Calculated properties

ordered Ge₀.₅Si₀.₅O₂ (Pmn2₁, no. 31) | DFT (PBEsol) | maximum distance from Ge to its first-shell neighbors: 1.933 Å
germanium difluoride (GeF₂) (Pnma, no. 62), +1.5% biaxial strain in the (001) plane | DFT-LDA (remark: doubtful) | hole eff. mass (directional harmonic avg.): 5.715 m0
Ga₃ScO₆ (Cm, no. 8), at 4 GPa | optB88-vdW | effective mass of electrons: 0.28 m0
NaCsGeCl₆ (F4̄3m, no. 216), -0.8% biaxial strain in the (110) plane | CHGNet 0.3.0 (machine-learned potential) | atomic volume: 31.2 Å³ per atom
Hg3SSe2 (I-4m2) | SevenNet-0 (machine-learned potential) | atomic volume: 29.6 Å³ per atom
VNiSi₄ (R3̄m, no. 166) | PET-OMat-S (machine-learned potential) | atomic volume: 14.2 Å³ per atom
Sn2S3Se (Pm) | PBE+D3(BJ) | crystallographic density Dx: 4.921 g/cm3 | average nearest-neighbor distance: 2.603 Å | cell parameter a: 5.855 Å | b lattice parameter: 3.708 Å | lattice parameter c: 6.413 Å | angle β between the conventional lattice vectors a and c: 90.00 degrees
TaMoN₂ (C2/m, no. 12) | DFT (PBE) | min. Ta–1NN distance: 2.180 Å | maximum distance from Ta to its first-shell neighbors: 2.250 Å
CuPt-ordered In₀.₅Ga₀.₅P (R3m, no. 160), +1.5% uniaxial strain along [0001] | DFT (PBEsol) (remark: without LO-TO splitting) | ω_max(Γ): 343 1/cm [lab value: unstrained In0.5Ga0.5P (alloy, F-43m): highest zone-centre phonon 372 cm⁻¹ (infrared transmission)]
Ti3NiSi4 (Pm), +1.5% uniaxial strain along [001] | DFT-LDA | calculated band gap: 0.00 eV
stannite CZTSe, +1.5% biaxial strain in the (001) plane | DFT (PBE) | atomic volume: 24.2 Å³ per atom [lab value: unstrained Cu2ZnSnSe4 (I-42m): volume 22.93 Å³/atom (diffraction)]
magnesium plumbide (Mg₂Pb) (Fm3̄m, no. 225) | DFT (PBEsol) | polycrystalline longitudinal sound velocity: 3.606 km s⁻¹ | vt (polycrystal): 2.065 km s⁻¹ | Debye characteristic temperature from elastic data: 229.0 K [lab value: Debye temperature 275 K (from elastic constants, from measured elastic constants)]
TaV₂W₃ (Cmmm, no. 65) | DFT-LDA | cell parameter a: 3.101 Å | b lattice parameter: 4.449 Å | lattice parameter c: 12.88 Å | crystallographic density Dx: 15.59 g/cm3 | average nearest-neighbor distance: 2.606 Å
cesium tin(IV) iodide (Cs₂SnI₆) (Fm3̄m, no. 225) | DFT (PBE) | atomic volume: 48.5 Å³ per atom [lab value: volume 43.67 Å³/atom (293 K, diffraction)]
SnGeSi2O8 (P1), -0.8% uniaxial strain along [001] | DFT (PBE) | atomic volume: 17.6 Å³ per atom
AgCrP2Se6, sheet, +2.4% uniaxial strain in its plane, at right angles to a shortest lattice vector | HSE06 hybrid DFT | calculated band gap: 1.79 eV
ordered In₀.₅Ga₁.₅O₃ (R3, no. 146) | DFT (PBEsol) | cell parameter a: 5.136 Å | lattice parameter c: 13.70 Å | crystallographic density Dx: 6.686 g/cm3 | average nearest-neighbor distance: 1.956 Å | min. O–1NN distance: 1.929 Å | maximum distance from O to its first-shell neighbors: 2.265 Å
ScInSi₂O₇ (C2, no. 5), at 6 GPa | DFT (PBEsol) | calculated direct band gap: 3.791 eV
Na9Pb4 (Cmcm) | r2SCAN meta-GGA | N(E) within ~0.4 eV of EF: 0.272 states/eV per atom
CsAgF₃ (I4/mcm, no. 140), +1.6% biaxial strain in the (001) plane | DFT (PBEsol) | atomic volume: 17.6 Å³ per atom [lab value: unstrained CsAgF3 (I4/mcm): volume 17.94 Å³/atom (diffraction)]
hafnium oxide (HfO₂) (Pca2₁, no. 29), +0.8% uniaxial strain along [100] | DFT (PBEsol) | strain energy Es: 0.702 meV per atom | uniaxial stress σ (positive in tension): 2.505 GPa
WMo2Pt6 (C2/m) | DFT (PBEsol) | N(E) within ~0.2 eV of EF: 0.548 states/eV per atom
IrWO₅ (Amm2, no. 38), -1% uniaxial strain along [010] | r2SCAN meta-GGA | N(E) within ~0.2 eV of EF: 0.233 states/eV per atom | strain energy Es: 1.804 meV per atom | uniaxial stress σ (positive in tension): -4.313 GPa
ScGe₂SbS₅ (P3m1, no. 156), -1% biaxial strain in the (0001) plane | rev-vdW-DF2 | cell parameter a: 3.770 Å | lattice parameter c: 15.41 Å | crystallographic density Dx: 4.133 g/cm3 | average nearest-neighbor distance: 2.618 Å | min. S–1NN distance: 2.503 Å | maximum distance from S to its first-shell neighbors: 2.926 Å
BeBi3PS4 (P-43m) | PET-OMat-S (machine-learned potential) (remark: without LO-TO splitting) | ω_max(Γ): 598 1/cm
InGa3SeS3 (P3m1) | PET-OMAD-S+D3(BJ) (machine-learned potential) (remark: without LO-TO splitting) | ω_max(Γ): 343 1/cm
Nb₂SiAs (P6₃/mmc, no. 194) | DFT (PBE) | N(E) within ~0.2 eV of EF: 0.416 states/eV per atom
MoMnNi₂ (Pmmm, no. 47) | DFT (PBEsol) (remark: not the ground state) | crystallographic density Dx: 9.410 g/cm3 | average nearest-neighbor distance: 2.462 Å | cell parameter a: 2.562 Å | b lattice parameter: 3.701 Å | lattice parameter c: 4.993 Å | mean Mn-site bond distance (CN = 12): 2.548 Å
NbZrGe₂Si₈ (Amm2, no. 38) | MACE-MPA-0 (machine-learned potential) | atomic volume: 17.0 Å³ per atom
Cs₃NbO₈ (I4̄2m, no. 121) | DFT-LDA (remark: doubtful: it includes the strain energy of another functional's geometry) | E_f: -1.72 eV per atom
NaTl-type LiZn | LDA (VWN) | calculated band gap: 0.00 eV
BaFe₂HfO₆ (R3, no. 146) | MACE-MPA-0 (machine-learned potential) | incompressibility: 132 GPa